First-principles data

r2SCAN+U run on Ti3O5 (C2/m) finished: cell volume per atom = 11.2 Å^3/atom; vs experiment: volume = 10.93 Å³/atom (diffraction)
r2SCAN+U run on Co₂WCl₇ (Pm) finished: cell volume per atom = 28.1 Å^3/atom
r2SCAN run on NaY(CO3)2 (P63/m) finished: cell volume per atom = 12.0 Å^3/atom
HSE06 run on TlCoF₆ (P1̄) finished: cell volume per atom = 14.7 Å^3/atom
r2SCAN run on NaRu₂As₂ (I4/mmm) finished: cell volume per atom = 17.9 Å^3/atom
r2SCAN+U run on Li₃CuFe₂O₆ (C2/m) finished: cell volume per atom = 8.9 Å^3/atom
PBE+U run on Ba₂FeSbO₆ (Cmmm) finished: cell volume per atom = 13.8 Å^3/atom
r2SCAN run on Fe5B3 (I4/mcm) finished: cell volume per atom = 9.0 Å^3/atom
r2SCAN run on Cr₂Fe₄Ge (R3̄m) finished: cell volume per atom = 12.2 Å^3/atom
r2SCAN run on MgNbAu₂ (Fm3̄m) finished: cell volume per atom = 17.7 Å^3/atom
r2SCAN run on PaAl₈ (I4/mmm) finished: cell volume per atom = 17.7 Å^3/atom
r2SCAN run on Ta₃Fe₃C (Fd3̄m) finished: cell volume per atom = 13.3 Å^3/atom